- ZnMoN2 (space group P63mc): r²SCAN atomic volume 10.5 Å³/atom
- wolframite-type scandium orthotantalate: r²SCAN atomic volume 11.7 Å³/atom
- lanthanum sulfofluoride (LaSF) (space group P4/nmm, No. 129): r²SCAN+rVV10 atomic volume 18.9 Å³/atom [experimental value: volume = 19.09 Å³/atom (diffraction)]
- Zn(C3H2O2N3)(HCO2) (space group Pca21, No. 29): r²SCAN atomic volume 11.9 Å³/atom [experimental value: volume = 11.68 Å³/atom (123 K, diffraction)]
- D03 Fe3Ge: r²SCAN atomic volume 11.9 Å³/atom [experimental value: Fe3Ge (P63/mmc): volume = 12.21 Å³/atom (diffraction)]
- AlSiP (space group P3m1, No. 156): r²SCAN atomic volume 20.5 Å³/atom
- molybdenum mononitride (MoN) (space group P63/mmc, No. 194): r²SCAN atomic volume 10.0 Å³/atom [experimental value: MoN (P63mc): volume = 10.01 Å³/atom (diffraction)]
- La3Ni6Zn5 (space group Immm, No. 71): r²SCAN atomic volume 16.9 Å³/atom